Calculated properties

| formula | space group | case | experiment | method | remark | result |
|---|---|---|---|---|---|---|
| BiLi3S3 | R3c | - | - | PBE+D3(BJ) | - | calculated widest gap near the Fermi level 2.585 eV; calculated gap between filled and empty levels 2.585 eV |
| ZnCd5O6 | P-3m1 | - | ZnCd5O6 (alloy, Fm-3m): band gap 1.09 eV (film, ARPES) | HSE03 | - | calculated widest gap near the Fermi level 0.797 eV; calculated gap between filled and empty levels 0.797 eV |
| Al3NO3 | R-3m | - | - | HSE06 | - | calculated widest gap near the Fermi level 5.776 eV; calculated gap between filled and empty levels 5.776 eV |
| HgCdSe2 | P-4m2 | - | - | HSE06 | - | calculated widest gap near the Fermi level 0.681 eV; calculated gap between filled and empty levels 0.681 eV |
| GaInSe2 | P-6m2 | - | - | LDA | - | calculated widest gap near the Fermi level 0.295 eV; calculated gap between filled and empty levels 0.295 eV |
| Al3PAs2 | P3m1 | neutral phosphorus on the arsenic site (site 1 of 2), 54-atom cell | - | PBE0+D3(BJ) | - | calculated widest gap near the Fermi level 2.867 eV; calculated gap between filled and empty levels 2.867 eV |
| Sn2S3Se | P1 | Nb substituting for Sn (site 3 of 4), 1 in 8 | - | PBE0 | - | calculated widest gap near the Fermi level 0.446 eV; calculated gap between filled and empty levels 0.000 eV |
| InS | P63/mmc | lead on the indium site, 1 in 16 | undoped InS (Pnnm): band gap 1.9 eV (single crystal, 300 K, optical measurements) | PBE+D3(BJ) | - | calculated widest gap near the Fermi level 0.232 eV |
| SrCaTi2O6 | I-42m | - | - | PBEsol | - | calculated widest gap near the Fermi level 2.132 eV; calculated gap between filled and empty levels 2.132 eV |
| body-centered tetragonal ZnO | - | neutral oxygen vacancy defect, under +3% of biaxial strain in the (001) plane, 32-atom cell | ZnO (phase not stated): band gap 3.4 eV (intrinsic, undoped) | BLYP+D3(BJ) | - | calculated widest gap near the Fermi level 1.786 eV; calculated gap between filled and empty levels 1.786 eV |
| Zn3Mg2S5 | R3m | indium on the magnesium site (site 2 of 2), 1 in 8 | - | r2SCAN+D4 | doubtful: the moment doesn't fit the electron count, so bands are partly filled on this k-mesh | calculated widest gap near the Fermi level 2.117 eV; calculated gap between filled and empty levels 0.000 eV |
| gamma-In2Se3 | P61 | - | band gap 1.81 eV (γ) | PBE0@PBE | - | calculated widest gap near the Fermi level 2.522 eV; calculated gap between filled and empty levels 2.522 eV |